Computed values

| compound | symmetry | system | experiment | functional | remark | atomic volume [Å³/atom] |
|---|---|---|---|---|---|---|
| Hf6SnBi2 | P-62m | - | - | DFT-HSE06 | - | 23 |
| Na2O | Fd-3m | -2% biaxial strain in the (111) plane | unstrained Na2O (Fm-3m): volume 14.25 Å³/atom (diffraction) | DFT (LDA) | - | 38 |
| C6H10F6N2Si | P2/c | pressurized to 8 GPa | C6H10F6N2Si (P2/c) at ambient pressure: volume 9.40 Å³/atom (100 K, diffraction) | rVV10 | - | 8 |
| Ti5Co4Al | P4/mmm | -3% (110) biaxial strain | - | EAM (force field) | doubtful: it relaxed to a cell whose proportions differ from the given one's by over 8% | 14 |
| Li3MoO3Br3 | R3 | - | - | DFT-HSE06 | - | 18 |
| MnAl6Pb2 | P-62m | - | - | WC | - | 19 |
| V6TeSe | P3 | - | - | PET-OMAD-S (machine-learned potential) | - | 14 |
| Ge9Sn | I-4 | -1.6% (001) biaxial strain | - | PET-MAD-S 1.6 (machine-learned potential) | - | 24 |
| C2H6Zn | P21/c | at 4 GPa | - | PET-OMat-S+D3(BJ) (machine-learned potential) | - | 8 |
| PdCu | R-3m | at 9 GPa | PdCu (Pm-3m) at ambient pressure: volume 13.34 Å³/atom (diffraction) | DFT (LDA) | - | 12 |
| ScPb2TaO6 | P4/mbm | - | - | DFT-r2SCAN | - | 13 |
| SrCaO2 | P-3m1 | ordered, space group P-3m1, 38% unlike pairs | - | MACE-MPA-0 (machine-learned potential) | - | 16 |
| AgAl3Bi2Se2 | P-4m2 | pressurized to 3 GPa | - | DFT-HSE06 | - | 27 |
| Co8P8Te5Se3 | P1 | - | - | DFT-HSE06 | - | 16 |
| W3S2Se2Te2 | P3m1 | pressurized to 1 GPa | - | PET-OMat-S+D3(BJ) (machine-learned potential) | - | 21 |
| B2Cl3I3 | P-6 | at 0.5 GPa | - | PET-OMAD-S+D3(BJ) (machine-learned potential) | - | 29 |
| As (arsenic) | C2/m | - | As (R-3m): volume 21.33 Å³/atom (78 K, diffraction) | r²SCAN+D3(BJ) | - | 22 |
| MgInCl5 | Immm | - | - | DFT-PBEsol | - | 27 |
| TiIrCuIn | F-43m | - | - | DFT-r2SCAN | - | 16 |
| C22H10Cl4N2 | P-1 | pressurized to 4 GPa | C22H10Cl4N2 (P-1) at ambient pressure: volume 12.57 Å³/atom (174 K, diffraction) | rVV10 | - | 10 |
| Ti3Co2PtSi3 | Cm | +2% [001] uniaxial strain | - | CHGNet 0.3.0 (machine-learned potential) | - | 15 |
| Sn3CuO4 | Amm2 | - | - | rVV10 | - | 18 |
| Fe2Ni9Pb | P4/mmm | - | - | BEEF-vdW | - | 12 |
| hexagonal Mn3Sn | P63/mmc | - | volume 15.77 Å³/atom (diffraction) | DFT-PBEsol | - | 13 |
| FeAgO4 | I-4 | +0.8% (100) biaxial strain | - | DFT-PBEsol | - | 14 |
| CoNi2Se4 | C2/m | +0.5% (010) biaxial strain | - | MACE-MPA-0 (machine-learned potential) | - | 17 |
| Sr2AlNbO6 | P4/mmm | P4/mmm order with 33% unlike pairs | - | MACE-MPA-0 (machine-learned potential) | - | 13 |
| ZrO2 (zirconia) | Pca2_1 | - | volume 11.28 Å³/atom (diffraction) | DFT (LDA) | - | 11 |
| full-Heusler ZrCo2Ga | Fm-3m | -1% biaxial strain in the (001) plane | - | rMS-RPBEl | - | 14 |
| Ru4Co5 | I4/mmm | - | - | r²SCAN+rVV10 | - | 12 |
| LiAl2TaO6 | R-3 | - | - | MACE-MPA-0 (machine-learned potential) | - | 11 |
| NbW6Al | P4/mmm | +1.6% (001) biaxial strain | - | CHGNet 0.3.0 (machine-learned potential) | - | 16 |